{"formula": "Ti₇CoCu₈", "sg": "Pmm2", "xc": "r2SCAN", "unit-cell parameter a [Å]": 3.098, "b [Å]": 12.19, "unit-cell parameter c [Å]": 5.821, "ρ [g cm⁻³]": 6.816, "mean distance to the closest neighbouring atom [Å]": 2.528, "shortest Co nearest-neighbour distance [Å]": 2.441}
{"formula": "MgMn₂Pt₉", "sg": "P4/mmm", "xc": "r2SCAN", "net magnetization [μB/atom]": 0.74}
{"formula": "LiLuNiPb", "sg": "F-43m", "case": "(001) in-plane biaxial strain of +1.5%", "xc": "rev-vdW-DF2", "remark": "doubtful: the gap is so narrow that the bands may be inverted", "electron effective mass [mₑ]": 0.65}
{"formula": "Mn6CO2", "sg": "P-31m", "case": "at 10 GPa", "xc": "r2SCAN", "remark": "doubtful", "bulk elastic modulus [GPa]": 162}
{"formula": "Zr3Pd4In2", "sg": "P-3m1", "xc": "HISS", "calculated electronic band gap [eV]": 0.00}
{"formula": "URh₂Si₂", "sg": "Fmmm", "observed": "URh2Si2 (I4/mmm): ordered moment = 1.96 μB (for U, at 4.2 K, by neutron diffraction, on a polycrystal)", "xc": "PBEsol", "near-Fermi-level density of states (DOS, window half-width ≈ 0.4 eV) [states/eV per atom]": 1.512, "largest atomic spin magnetic moment [μ_B]": 1.652}
{"formula": "GeTiO₃", "sg": "I4/m", "xc": "r2SCAN", "mean atomic volume [Å³ per atom]": 14.0}
{"formula": "TaRhCoPt", "sg": "Pmmm", "case": "uniaxially strained by -0.5% along [001]", "xc": "PBEsol", "orbital magnetic moment of the most magnetic element [μ_B]": 0.000, "strain-induced change in total energy [meV/atom]": 0.332, "σ (uniaxial, tension positive) [GPa]": -1.478}